| Formula | Symmetry | System | Theory | Result | measured |
|---|---|---|---|---|---|
| hexagonal YPd₂In | No. 194 | - | r2SCAN meta-GGA | share of sunlight that a flat surface absorbs 36 %; plasmonic quality −ε1/ε2 at 633 nm 0.87; reflectance at 633 nm 60 %; transmittance of daylight through a film 10 nm thick 53 %; contrast of the reflectance between polarisations at 633 nm 14 points; ratio of the second-greatest to the greatest of the three principal plasma energies 1 | - |
| Cd3PI3 | Pmm2 | - | r2SCAN with spin-orbit coupling | overall share of the conduction edge's spins on one axis in r2SCAN 60 %; valley splitting of the valence edge in r2SCAN 0.000 meV | - |
| monoclinic TlAg₃Se₂ | No. 12 | - | r2SCAN+rVV10, averaged at 300 K | mean hole mass 0.77 mₑ | - |
| tetragonal ordered K₀.₅Na₀.₅NbN₂ | No. 82 | - | HSE06 hybrid DFT | theoretical least direct gap 3.50 eV; density 3.69 g/cm³; energy above competing phases 32 meV/atom | - |
| wolframite-type indium vanadate | - | treated as non-magnetic | r2SCAN+rVV10 | volume 10.9 Å³ per atom | InVO4 (Cmcm): volume = 13.53 Å³/atom (diffraction) |
| PaNi4InH | F-43m | - | r2SCAN meta-GGA | magnetic moment 0.00 μB per atom | - |
| hexagonal LiAsF₆·3H₂O | No. 186 | - | r2SCAN+rVV10 | volume 9.2 Å³ per atom | - |
| tetragonal Ta₂Nb | No. 139 | wavelength: 885, thickness: 10 | r2SCAN, from the optical spectrum | plasma energy of the free electrons 8.31 eV | - |
| orthorhombic cesium bromodiiodide | No. 36 | - | r2SCAN+rVV10 | density 4.28 g/cm³; energy above competing phases 70 meV/atom; cohesive energy 2.28 eV/atom | - |
| tetragonal BiF₄ | No. 125 | - | r2SCAN+rVV10 | density 6.83 g/cm³; cohesive energy 3.38 eV/atom; states at Fermi level 0.332 per eV per atom | - |
| A-type yttrium oxide | No. 164 | - | r2SCAN meta-GGA | theoretical least direct gap 5.20 eV | Y2O3 (cubic, Ia-3): band gap = 5.6 eV |
| Heusler LuNi₂Sn | No. 225 | - | r2SCAN meta-GGA | share of sunlight that a flat surface absorbs 46 %; plasmonic quality −ε1/ε2 at 633 nm 0.34; reflectance at 633 nm 59 %; transmittance of daylight through a film 10 nm thick 35 %; contrast of the reflectance between polarisations at 633 nm 0 points; mean ε2 of the transitions between bands from 800 to 2500 nm 28.0 | - |